First-principles data

Formula & Space group & System & Method & Remark & Computed direct band gap [eV] & measured \\
\hline
O$_4$SiTh & - & (110)-oriented film, thickness ≈ 13 Å & HSE06 hybrid DFT & - & 5.924 & - \\
Si & - & (001) slab, H-terminated 15.0 Å slab & HSE06@PBE & - & 1.626 & bulk Si (diamond, Fd-3m): smallest direct gap = 3.4 eV (approximate) \\
InTe & R3m & sheet, 3 layers & HSE06@PBE & - & 1.229 & InTe (P63/mmc): band gap = 1.8 eV (film, 2 layers, scanning tunnelling spectroscopy) \\
zinc-blende BN & - & (110) slab, film 5.1 angstroms in thickness & WC & - & 3.260 & BN (hexagonal (layered), P63/mmc): smallest direct gap = 6.42 eV (film, 300 K, photocurrent excitation spectroscopy) \\
NaCl-type OSr & - & (110) slab, film 5.4 angstroms in thickness & HSE06@PBE & - & 2.471 & bulk OSr (NaCl structure, Fm-3m): smallest direct gap = 5.79 eV (2 K, at X) \\
cadmium zinc sulfide CdZnS$_2$ & - & (11-20)-oriented film, ca. 8 Å thick, in the ordered crystal's own setting & r2SCAN meta-GGA & - & 2.673 & - \\
ferroelectric NNaO$_2$ & - & (100) slab, film 7.1 angstroms in thickness & r2SCAN meta-GGA & - & 2.956 & bulk NNaO2 (Imm2): optical gap = 3.14 eV (single crystal, 298 K, approximate, optical absorption edge) \\
WZ InP & - & (10-10) slab, film 3.6 angstroms in thickness & DFT (PBE) & - & 1.722 & InP (P63mc): band gap = 1.42 eV (nanostructure, 300 K, photoluminescence) \\
ScInN2 & P4/mmm & (110) surface, 11.4 Å film & DFT-LDA & doubtful: the gap is so narrow that the bands may be crossed or inverted & 0.565 & - \\
scandium yttrium nitride ScYN$_2$ & - & (11-20)-oriented film, thickness ≈ 8 Å & HSE06 hybrid DFT & - & 1.901 & - \\
ZnO & F-43m & (110) surface, 6.5 Å film & DFT (PBE) & - & 1.373 & bulk ZnO (zinc blende, F-43m): band gap = 3.27 eV \\
orthorhombic MgGeN2 & Pna21 & (100) surface, 13.7 Å film & HSE06@PBE & - & 2.749 & MgGeN2 (Pna21): band gap = 4.28 eV (film, optical transmittance) \\
B1 ClRb & - & (001) slab, film 16.4 angstroms in thickness & HSE06 hybrid DFT & - & 6.007 & bulk ClRb (rock salt, Fm-3m): band gap = 8.5 eV (mostly low-temperature values) \\
S$_3$SeW$_2$ & Cm & - & HSE06 hybrid DFT & - & 2.130 & - \\
PbBr2 & Cmce & sheet, 3 layers & r2SCAN+rVV10 & - & 3.083 & bulk PbBr2 (Pnma): band gap = 4.1 eV (8 K, two-photon excitation spectroscopy) \\
wurtzite CdSe & P63mc & (10-10) surface, 3.7 Å film & HSE06@PBE & - & 2.541 & bulk CdSe (hexagonal, P63mc): band gap = 1.74 eV \\
hexagonal InGaO3 & P63/mmc & - & DFT (PBEsol) & - & 1.775 & InGaO3 (β-Ga2O3 type, C2/m): band gap = 3.3 eV (approximate) \\
indium aluminum nitride InAlN$_2$ & R3m & - & HSE06@PBE & - & 1.905 & Al0.5In0.5N (alloy, wurtzite, P63mc): optical gap = 2.56 eV (film, sputtered on sapphire, degenerate n-type 10^20-10^21 cm-3, Burstein-Moss shifted) \\
hexagonal SZn & - & (10-10) slab, film 13.1 angstroms in thickness & HSE06@PBE & - & 3.489 & bulk SZn (2H, P63mc): band gap = 3.91 eV (2 K, gap at Gamma) \\
Sb$_2$Se$_3$ & Pnma & atomically thin sheet, layer count 1 & PBE+D3(BJ) & - & 0.851 & bulk Sb2Se3 (orthorhombic, Pnma): smallest direct gap = 1.17 eV (298 K) \\
cadmium mercury telluride CdHgTe$_2$ & P3m1 & (11-20) slab, film 9.2 angstroms in thickness & HSE06+D3(BJ) & - & 1.888 & - \\
Sc3In2N5 & I4/mmm & - & DFT (PBEsol) & - & 0.510 & - \\
2H-MoTe$_2$ & P6$_3$/mmc & atomically thin sheet, 3-layer slab & HSE03 & - & 1.319 & bulk MoTe2 (P63/mmc): smallest direct gap = 1.06 eV (spectroscopic ellipsometry) \\
rubidium palladium platinum carbide Rb$_4$PdPtC$_4$ & C2/m & - & r2SCAN meta-GGA & - & 1.445 & - \\
Ge$_2$N$_2$O & Cc & (010) slab, film 5.4 angstroms in thickness & HSE06@PBE & - & 4.093 & - \\
cristobalite-type GeO$_2$ & P4$_1$2$_1$2 & (001) slab, film 9.1 angstroms in thickness & DFT (PBE) & - & 2.086 & bulk GeO2 (rutile, P42/mnm): band gap = 4.68 eV \\
GeO$_4$Si & Cmmm & (100) slab, film 6.1 angstroms in thickness & WC & - & 2.947 & - \\
O$_2$Si & Pna2$_1$ & - & HSE06@PBE & - & 7.461 & O2Si (P42/mnm): optical gap = 8.75 eV (single crystal, 290 K, optical absorption threshold) \\
BiSb3Te6 & Pm & sheet, 2 layers & DFT-LDA & - & 0.438 & bulk BiSb3Te6 (alloy, R-3m): band gap = 0.17 eV (FTIR absorption edge) \\
lithium antimonide Li$_3$Sb & Fm-3m & - & HSE06@PBE & - & 3.182 & Li3Sb (Fm-3m): smallest direct gap = 3.1 eV (film, optical) \\
hafnium zirconium oxide HfZrO$_4$ & Pmmn & - & LAK & - & 4.918 & - \\
Al$_3$AsP$_2$ & Pmn2$_1$ & - & RPBE & - & 1.396 & - \\